formula, space group, system, functional, remark, V/N [A^3/atom], measured
AgCu8In3, R3m, -, DFT (r2SCAN), -, 14.4, -
tetragonal Sr₅Cu, P4/mmm, -, hybrid DFT (HSE06), -, 46.5, -
ZrSe, P-62m, -, DFT-PBEsol, -, 22.0, -
TiRh4Zn2Ge, I4mm, -, DFT-PBEsol, -, 13.5, -
NbRu5CoAl5, I-4m2, at 6 GPa, hybrid DFT (HSE06), -, 12.9, -
tetragonal Mn₁₄CrCo, P4/mmm, external pressure of 4 GPa, MEAM (force field), -, 12.0, -
orthorhombic Li₂CdSiSe₂Te₂, Fmm2, -, SG4, -, 26.3, -
trigonal ordered InP₀.₅As₀.₅, P3m1, -, GFN1-xTB (tight binding), doubtful: it relaxed to a cell whose proportions differ from the given one's by over 8%, 19.9, -
monoclinic Bi₂WO₆, C2/m, under biaxial strain of -1% in the (100) plane, DFT-PBEsol, -, 13.6, unstrained Bi2WO6 (C2/m): volume = 14.40 Å³/atom (diffraction)
rhombohedral SbGaSe₂Te, R3m, external pressure of 2 GPa, r2SCAN+D3(BJ), -, 24.7, -
cubic LaAlF₆, Fm3̄m, under uniaxial strain of +2% in the [110] direction, DFT-PBEsol, -, 17.7, -
monoclinic AgSeO₃, P2₁/m, -, SevenNet-0 (machine-learned potential), -, 13.4, -
rock-salt HgSe, Fm-3m, started as rocksalt, PET-OMat-S (machine-learned potential), -, 24.5, HgSe (F-43m): volume = 28.15 Å³/atom (diffraction)
orthorhombic Co₄AgCu, Amm2, -, DFT (r2SCAN), -, 12.1, -
rhombohedral Mn₃Cr₅Fe₃Si₅, R3m, under biaxial strain of -3% in the (0001) plane, PET-OMat-S (machine-learned potential), -, 11.0, -
Zn3Se2S, Pm, -, PET-OMAD-S (machine-learned potential), -, 21.3, -